## 3R-MoSe2 in #160
r2SCAN+rVV10 results
remark: without LO-TO splitting
ω_max(Γ): 352 cm^-1
lab value: MoSe2 (2H, P63/mmc): highest zone-centre phonon 353 cm⁻¹ (few layers, film, 2 layers, 300 K, confocal Raman)

## intermetallic CsPtTl in #11, without spin polarization
r2SCAN results
ΔH_f: -0.25 eV atom⁻¹

## lithium sulfide Li2S in #136
r2SCAN+rVV10 results
ΔH_f: -1.39 eV atom⁻¹
lab value: Li2S (Fm-3m): formation enthalpy -441.4 kJ/mol, or -1.525 eV/atom (298 K)

## YBC in #63
phonons alone in PBEsol, at 300 K results
electronic mean free path ℓ at room temperature: 10.4 nm

## calcium silver iodide CaAgI3 in #167
r2SCAN+rVV10 results
ΔH_f: -1.16 eV atom⁻¹

## KNaTeO3 in R3c
HSE06 results
computed smallest direct band-gap energy E_g,dir: 5.12 eV

## BaTh2Sb4Te2 in #139
r2SCAN+rVV10 results
ΔH_f: -1.11 eV atom⁻¹

## lithium calcium niobium nitride LiCa3NbN4 in #52
r2SCAN results
smallest direct gap of the r2SCAN band structure underlying the model: 2.84 eV